At the vdW-DF3-opt2 level, HoPd4Au2Hg in #139 shows a mean atomic volume of 17.1 Å3/atom. According to HSE06, Li3BiO3 in #147 has a formation energy per atom of -1.63 eV per atom. According to r2SCAN, RbBiP2O7 in P1 has a ρ_calc of 4.33 g/cm^3, an energy relative to competing phases of 37 meV/atom and an E_coh of 4.91 eV per atom. According to HSEsol, LuYN2 in #166 has a mean atomic volume of 13.7 Å3/atom. According to PBE, VS in #194 has a modulus of rigidity (G) of 118.4 GPa and a Young modulus of 287 GPa. According to PBE, Heusler Rh2MnAl has a ρ_calc of 8.67 g/cm^3, an energy relative to competing phases of -2 meV/atom, an E_coh of 5.36 eV per atom and a DOS(E_F) of 0.54 per eV per atom. At the r2SCAN level, Mn2RuGe in F-43m shows a ρ_calc of 8.71 g/cm^3, an energy relative to competing phases of 35 meV/atom, an E_coh of 4.38 eV per atom and a DOS(E_F) of 0.64 per eV per atom. At the r2SCAN level, Mn3Sb2Te in #63 shows a magnetic moment per atom of 2.05 μB per atom. At the r²SCAN+U+rVV10 level, CsCoCl4 in P4/mmm shows a magnetic moment per atom of 0.33 μB per atom. According to r2SCAN, KBeSbF6 in P21 has a magnetic moment per atom of 0.00 μB per atom. At the r2SCAN level, (H3O)Na3(SO4)2·H2O in #1 (without spin polarization) shows a formation energy per atom of -1.53 eV per atom. At the r²SCAN+U level, TiTc2O6 in #162 (without spin polarization) shows a formation energy per atom of -2.21 eV per atom. According to r²SCAN+rVV10, RbCu2I2Br in #63 has a mean atomic volume of 31.7 Å3/atom. According to r2SCAN, K3LiGeO4 in #5 has a ρ_calc of 2.90 g/cm^3, an energy relative to competing phases of 1 meV/atom and an E_coh of 4.06 eV per atom. According to r²SCAN+rVV10, Cu3InI6 in #157 has a formation energy per atom of -0.33 eV per atom. At the PBE level, CdSiP2 in I-42d shows a mean atomic volume of 21.7 Å3/atom. At the r²SCAN+rVV10 level, CsSnS3 in #2 shows a ρ_calc of 3.82 g/cm^3, an energy relative to competing phases of -13 meV/atom and an E_coh of 3.57 eV per atom. As measured, CsSnS3 (P-1) has a density of 3.78 g/cm³ (triclinic, single crystal, X-ray density). According to r2SCAN, K2BaS2 in #164 has a ρ_calc of 2.83 g/cm^3, an energy relative to competing phases of 50 meV/atom and an E_coh of 3.61 eV per atom. At the r2SCAN level, Cs7Rb3Ag2Au8 in #123 (without spin polarization) shows a formation energy per atom of -0.25 eV per atom. According to r2SCAN, CaHfF6 in #63 has a mean atomic volume of 21.2 Å3/atom. According to HSE06, BPSe3 in #198 has a computed E_gap of 2.98 eV. At the r2SCAN level, In3PH2Te3 in #1 shows an energy relative to competing phases of 77 meV/atom. At the r2SCAN level, NiZnSb2 in P-3m1 shows a formation energy per atom of -0.13 eV per atom. According to r2SCAN, Eu6PbSnO2 in P4/mmm has a ρ_calc of 8.35 g/cm^3, an energy relative to competing phases of 0 meV/atom, an E_coh of 4.20 eV per atom and a DOS(E_F) of 0.43 per eV per atom. At the r2SCAN level, CsZnPO4 in #33 shows a computed minimum direct energy gap of 4.77 eV. At the r²SCAN+rVV10 level, LiLuSiSe4 in #31 shows a ρ_calc of 5.09 g/cm^3, an energy relative to competing phases of 203 meV/atom and an E_coh of 4.22 eV per atom. According to r²SCAN+rVV10, NpP in #225 has a highest magnetic moment on any atom of 3.49 Bohr magnetons, a μ_0M of 0.96 T, an absolute value of the spin polarization at E_F of 50 % and a min(E_non-FM) − E_FM of 28 meV per magnetic atom. As measured, it has an ordered moment of 2.2 μB (for Np). According to r2SCAN, EuMgF4 in #63 has a formation energy per atom of -3.90 eV per atom. At the PBE level, SiB6 in #166 shows a modulus of rigidity (G) of 50 GPa and a Young modulus of 136 GPa. Experimentally, SiB6 (orthorhombic, Pnnm) has a Young's modulus of 330 GPa. At the PBE level, Ti2Sn in I4/mmm shows a ρ_calc of 6.14 g/cm^3, an energy relative to competing phases of 58 meV/atom, an E_coh of 4.85 eV per atom and a DOS(E_F) of 0.89 per eV per atom. At the r²SCAN+U level, La2NiInO6 in #2 shows a magnetic moment per atom of 0.10 μB per atom. According to r2SCAN, LaMn2GeSi in #107 has a modulus of rigidity (G) of 61.6 GPa and a Young modulus of 148 GPa.